Simulation summary

| Crystal | Space group | System | Theory | Volume [Å³/atom] | observed |
|---|---|---|---|---|---|
| Ba2Bi2O5 | P2_1/c, No. 14 | +1.2% (001) biaxial strain | DFT (PBE) | 20.0 | - |
| B4N3P | Amm2, No. 38 | - | GFN1-xTB (tight binding) | 10.1 | - |
| Pb2SnSe3 | I4/mmm, No. 139 | under 1 GPa | PET-OMat-S (machine-learned potential) | 28.7 | - |
| ZrSi5C5Sn | P3m1, No. 156 | - | DFT (PBEsol) | 13.0 | - |
| GaAl7 | Cmmm | -2% uniaxial strain along [010] | MACE-MPA-0 (machine-learned potential) | 16.5 | - |
| NaBH8O7 | P-1, No. 2 | +1% (001) biaxial strain | MACE-MPA-0+D3(BJ) (machine-learned potential) | 8.7 | unstrained NaBH8O7 (P-1): volume = 8.69 Å³/atom (diffraction) |
| Ag3LiZn2S4 | Imm2 | at 5 GPa | RPBE | 19.0 | - |
| ZrHf3Si4 | Cmc2_1, No. 36 | - | MACE-MPA-0 (machine-learned potential) | 17.2 | - |
| SrPtAs | P6_3/mmc, No. 194 | under uniaxial strain of -3.6% in the [1-100] direction | r2SCAN meta-GGA | 23.5 | - |
| CsAlSeTe | Fmmm | +3% uniaxial strain along [010] | PET-MAD-S 1.6 (machine-learned potential) | 35.1 | - |
| TiMoGe2 | P-6m2, No. 187 | - | optB88-vdW | 16.5 | - |
| CaCo6Sb3As | P-6m2, No. 187 | - | DFT (PBE) | 15.4 | - |
| MgZn4O5 | P3m1, No. 156 | -1% (0001) biaxial strain | DFT (PBEsol) | 11.7 | - |
| Y5InN6 | P2/m, No. 10 | - | PET-MAD-S 1.6 (machine-learned potential) | 14.4 | - |
| SiGe | P3m1 | - | GFN1-xTB (tight binding) | 23.2 | - |
| MgCd2NiO4 | P3m1, No. 156 | - | DFT (PBEsol) | 13.6 | - |
| 4H-ZnS | - | -1.5% (0001) biaxial strain | PET-OMat-S (machine-learned potential) | 19.8 | unstrained ZnS (4-layer polytype, P63mc): volume = 19.81 Å³/atom (diffraction) |
| alpha-Ti | P6_3/mmc, No. 194 | - | MS2 | 17.2 | volume = 17.66 Å³/atom (diffraction) |
| Pt2SiGe | Pmc2_1, No. 26 | under uniaxial strain of -0.75% in the [100] direction | DFT (PBE) | 16.1 | - |
| GeSi9C2 | Pm, No. 6 | under uniaxial strain of +1% in the [100] direction | PET-OMAD-S (machine-learned potential) | 16.3 | - |
| Cs3NbAl2Ge3 | P-62m, No. 189 | - | PET-OMat-S (machine-learned potential) | 35.1 | - |
| Ruddlesden-Popper Ba2SnO4 | - | - | rigid-ion Morse (force field) | 16.4 | volume = 16.17 Å³/atom (diffraction) |
| theta-Al2O3 | - | under uniaxial strain of +1.6% in the [010] direction | DFT-LDA | 9.3 | unstrained Al2O3 (C2/m): volume = 9.37 Å³/atom (diffraction) |
| GaAlN2O8 | C2, No. 5 | - | DFT (PBE) | 11.1 | - |
| Sn2GeSiO8 | Cmmm, No. 65 | under uniaxial strain of -2% in the [010] direction | rigid-ion Morse (force field) | 10.2 | - |
| Zn2STe | P-4m2, No. 115 | -0.75% (110) biaxial strain | rev-vdW-DF2 | 24.4 | - |
| Zr2CN | R-3m, No. 166 | +0.75% (0001) biaxial strain | DFT (PBEsol) | 12.4 | - |
| MnPtTe2 | Imm2, No. 44 | +2.4% (001) biaxial strain | DFT (PBEsol) | 21.6 | - |
| LuFe2O4 | C2/m, No. 12 | -2% (001) biaxial strain | MACE-MPA-0 (machine-learned potential) | 12.9 | unstrained LuFe2O4 (R-3m): volume = 12.34 Å³/atom (diffraction) |
| Ga2AlBi3 | I-4m2 | - | DFT (PBEsol) | 31.8 | - |
| YFe5 | P6/mmm, No. 191 | - | SevenNet-0 (machine-learned potential) | 14.4 | volume = 13.90 Å³/atom (diffraction) |
| CuPt-ordered InGaSb2 | - | under 3 GPa | BLYP | 33.0 | - |